crystal	space group	system	experiment	method	remark	result
LiBaBi	P63/mmc	-	-	GW (G0W0 from HSE06)	-	calculated E_gap 1.37 eV
Ga3C	R-3m	-	-	PET-OMat-S (machine-learned potential)	-	bulk modulus B 69 GPa
rutile CrO2	-	-	-	HSE06	not the ground state	highest spin moment of any atom 1.751 Bohr magnetons
InSbS3	Cmc21	-2.4% uniaxial strain along [010]	-	PBEsol+D3(BJ)	-	mean atomic volume 21.8 Å^3/atom
RbZnP	P4/nmm	-	-	PET-OMat-S (machine-learned potential)	-	mean atomic volume 25.3 Å^3/atom
Ca4Zn	I4/mmm	-	-	PBEsol	-	mean atomic volume 33.5 Å^3/atom
HfSSe	P3m1	-	-	PET-OMAD-S+D3(BJ) (machine-learned potential)	-	mean atomic volume 21.3 Å^3/atom
Pd9CdIn2	P-3m1	-	-	PBEsol	-	longitudinal wave speed cL in a polycrystal 4.416 km s⁻¹; S-wave velocity of the polycrystalline material 1.874 km s⁻¹; θD from the mean sound velocity 252.4 K
CsNa2I3	P-3m1	-	-	PBEsol	-	elastic constant C13 11.44 GPa; elastic constant C33 24.56 GPa; elastic constant C44 10.62 GPa; Poisson's ratio from the Hill-averaged bulk and shear moduli 0.290; longitudinal wave speed cL in a polycrystal 2.441 km s⁻¹; S-wave velocity of the polycrystalline material 1.328 km s⁻¹
Sr6Cu2AuBi3	Immm	in the Ca6Cu2AuBi3 lattice	-	PBEsol	without LO-TO splitting	highest Γ-point phonon frequency 165 cm⁻¹
CuGaC4N4	P-43m	under uniaxial strain of -0.75% in the [111] direction	unstrained CuGaC4N4 (P-43m): a = 5.729 Å (X-ray powder diffraction)	r2SCAN	-	length of lattice vector a 5.809 Å; theoretical density 2.011 g/cm3; avg. NN distance rNN 1.311 Å; minimum first-shell coordination distance d_min of Cu 1.925 Å; distance from Cu to its farthest first-shell neighbor 1.927 Å; average transverse strain 0.331 %
ordered In0.6Al0.4P0.8Sb0.2	R3m	-	-	PET-MAD-S 1.6 (machine-learned potential)	-	enthalpy of formation -0.39 eV atom⁻¹